DFT-HSE06 run on ThUO2N2 in R-3m finished: calculated minimum direct energy gap = 3.66 eV
DFT-r2SCAN run on Heusler Co2MnSi in Fm-3m finished: magnetization M = 1.25 Bohr magnetons per atom; vs expt.: saturation moment per atom = 1.248 μB (L2_1 full Heusler, 100 K, SQUID magnetometry)
DFT-HSE06 run on Tl2AgAlF6 in Fm-3m finished: calculated bandgap = 4.91 eV
DFT-r2SCAN run on cubic perovskite BaSiO3 in Pm-3m finished: bulk modulus = 205 GPa